Simulation summary

HSE06 gives SrCa$_{2}$Ga [P4/mmm] an elastic stiffness constant C$_{33}$ of 32.51 GPa, an elastic stiffness constant C$_{44}$ of 16.41 GPa, a polycrystalline Poisson's ratio ν (Hill average) of 0.214, a speed of sound (longitudinal, polycrystalline) of 3.898 km/s, a polycrystalline transverse sound velocity of 2.352 km/s and a Debye temperature (elastic) of 232.7 K.
LDA predicts that CaAgZnSi2 [I-4m2] (+3% biaxial strain in the (001) plane) has a cell volume per atom of 18 Å³ per atom.
GGA-PBEsol predicts that TiMoN$_{2}$ [P312] has a bulk modulus B$_{0}$ of 335 GPa.
r²SCAN predicts that TaNbMo$_{2}$P$_{4}$ [Pmm2] has an electron-phonon mass enhancement parameter λ of 0.273 and a 300 K electron mean free path of 8.749 nm.
PBEsol+DMFT predicts that WAgPtNi [I$\bar{4}$m2] has a largest screened d-shell local moment in the paramagnetic phase of 0.068 μB, a largest instantaneous d-electron local moment of 1.034 μB and a ratio of the quasiparticle effective mass to the band mass of 1.101.
HSE06 gives TaS$_{2}$F [Imma] (remark: doubtful: it includes the strain energy of another functional's geometry) a ΔE$_{f}$ of -1.4 eV/atom.
SevenNet-0 (machine-learned potential) gives Sc$_{3}$C [R$\bar{3}$c] a lowest Γ-point phonon frequency excluding acoustic modes (imaginary reported as negative) of 107.0 cm^-1.
HSE06+BSE predicts that ScGaAl$_{2}$N$_{4}$ [P$\bar{4}$2m] ((001) biaxial strain, ε$_{∥}$ = +1.5%, ε$_{⊥}$ = 0) has a refractive index n at 589 nm with electron-hole interaction of 2.444.
HSE06 gives CdSnPAs [I2$_{1}$2$_{1}$2$_{1}$] ((100)-plane biaxial strain: -1%) a calculated E$_{g}$ of 0.8 eV.
MACE-MPA-0 (machine-learned potential) predicts that InSbSe$_{2}$ [P4/mmm] (remark: without LO-TO splitting) has a highest optical phonon frequency at Γ of 115 cm^-1.
BEEF-vdW gives geikielite (MgTiO$_{3}$) ((11$\bar{2}$0)-plane biaxial strain: +1%) a cell volume per atom of 11 Å³ per atom. In experiments on unstrained MgTiO3 (R-3), the volume is 10.26 Å³/atom (diffraction).
MACE-MPA-0 (machine-learned potential) gives Ta3WNi2 [Fmm2] a cell volume per atom of 15 Å³ per atom.
LDA predicts that inverse Heusler Ti$_{2}$CoAl has a lowest Γ-point phonon frequency excluding acoustic modes (imaginary reported as negative) of 167.2 cm^-1.
PBE0 gives ordered Sc$_{0.5}$In$_{0.5}$N [P$\bar{4}$m2] an energy of mixing ΔE$_{mix}$ (reference states: InN and ScN, both in space group F$\bar{4}$3m) of -2.066 meV per atom.
GGA-PBEsol predicts that ZrAuGa [C2/m] has a lowest Γ-point phonon frequency excluding acoustic modes (imaginary reported as negative) of 55.99 cm^-1, an electron-phonon mass enhancement parameter λ of 0.602 and a 300 K electron mean free path of 3.180 nm.
rVV10 predicts that Ba$_{2}$SrLu$_{4}$O$_{9}$ [R3] (remark: doubtful: it includes the strain energy of another functional's geometry) has a ΔE$_{f}$ of -3.4 eV/atom.
rVV10 gives H$_{3}$S$_{2}$ [P1] (remark: without LO-TO splitting) a highest optical phonon frequency at Γ of 2570 cm^-1.
PET-OMat-S (machine-learned potential) gives Cd3Zn3S2Se4 [P3m1] an arithmetic mean of the Voigt and Reuss shear moduli of 20.40 GPa, a polycrystalline Young's modulus (Hill) of 54.05 GPa, an elastic stiffness constant C$_{11}$ of 76.44 GPa, an elastic stiffness constant C$_{12}$ of 39.05 GPa, an elastic stiffness constant C$_{13}$ of 33.60 GPa and an elastic stiffness constant C$_{33}$ of 98.53 GPa.
rSCAN gives KSc$_{2}$F$_{7}$ [Cmmm] a calculated smallest valence-to-conduction band gap at the same k-point of 6.559 eV.
r²SCAN predicts that ScCuSSe [P3m1] has a calculated density of 4.612 g/cm^3, an average nearest-neighbor distance of 2.365 Å, a unit-cell edge length a of 3.856 Å, a lattice constant c of 6.138 Å and a ⟨d⟩ from the Sc site to its 6 NNs of 2.673 Å.
r2SCAN+rVV10 gives Pb2ZnO2BrCl [Cm] an electron effective mass of 0.44 m₀.
LDA gives ordered Pt$_{3}$Si$_{0.5}$Ge$_{1.5}$ [C2/m] (+0.8% uniaxial deformation along [100]) an electronic DOS in a window of about ±0.2 eV centered on the Fermi energy of 0.382 states/eV per atom.
GGA-PBEsol gives SnSi$_{5}$ [Cmc2$_{1}$] a ΔE$_{f}$ of 0.2 eV/atom.
r2SCANh predicts that AlTe [R$\bar{3}$m] has a calculated E$_{g}$ of 1.7 eV.
r²SCAN gives ZnAl$_{2}$S$_{4}$ [P$\bar{4}$2m] a ΔE$_{f}$ of -1.2 eV/atom.
HSE06 gives MgAg$_{2}$SnTe$_{4}$ [I$\bar{4}$] (+1.2% uniaxial deformation along [100]) a lowest Γ-point phonon frequency excluding acoustic modes (imaginary reported as negative) of 30.87 cm^-1.
GGA-PBEsol predicts that In$_{2}$PbBr$_{2}$I$_{2}$ [C2/m] has a calculated density of 5.495 g/cm^3, an average nearest-neighbor distance of 3.137 Å, a unit-cell edge length a of 15.51 Å, a unit cell dimension b of 4.377 Å, a lattice constant c of 8.198 Å and a β (conventional cell) of 112.5 degrees.
r²SCAN predicts that Ca$_{3}$In$_{2}$O$_{6}$ [I4/mmm] has a ΔE$_{f}$ of -2.4 eV/atom.
HSE06 gives Ba$_{2}$SrIn [P4/mmm] a calculated E$_{g}$ of 0.0 eV.
HSE06 gives PtMn [Pm$\bar{3}$m] (lattice parameters set to NiMn values) a net magnetic moment μ of 2.4 Bohr magnetons per atom.
GGA-PBEsol predicts that CaYC$_{4}$ [Cmmm] (+3% uniaxial deformation along [001]) (remark: without LO-TO splitting) has a highest optical phonon frequency at Γ of 1777 cm^-1.
PET-OMat-S (machine-learned potential) predicts that BeCu$_{2}$GeTe$_{2}$Se$_{2}$ [C2] has a polycrystalline transverse sound velocity of 2.244 km/s and a Debye temperature (elastic) of 260.3 K.